Simulation summary

alpha-NiMoO4 (C2/m), +1.6% biaxial strain in the (100) plane by v2-sregTM -> net moment 0.33 μB per atom
BaCaRuAlO6 (F-43m, no. 216) by DFT-LDA (remark: not the ground state) -> net moment 0.14 μB per atom
Fe2Sb3 (R-3c, no. 167), +1.5% biaxial strain parallel to (0001), zero out-of-plane strain by GGA-PBEsol -> net moment 0.21 μB per atom
MnTiVSe4 (Cm, no. 8), up-down-up-down spin configuration by GGA-PBEsol -> net moment 0.00 μB per atom
Mn2Ga5 (P4/mbm, no. 127), (001) in-plane biaxial strain of -4.5% by HSE -> net moment 0.86 μB per atom [lab value: unstrained Mn2Ga5 (P4/mbm): saturation moment per atom = 0.3871 μB (magnetisation measurement)]
ZrCo2Al (P4/mmm), P4/mmm order with 67% unlike pairs by HSE -> net moment 0.28 μB per atom [lab value: ZrCo2Al (L2_1, Fm-3m): saturation moment per atom = 0.152 μB]
BaNi4InO7 (F-43m), spins up-up-down-down by AM05 -> net moment 0.00 μB per atom
Mn4Fe2Pd2CoNi3 (I4mm, no. 107) by DFT-LDA -> net moment 1.99 μB per atom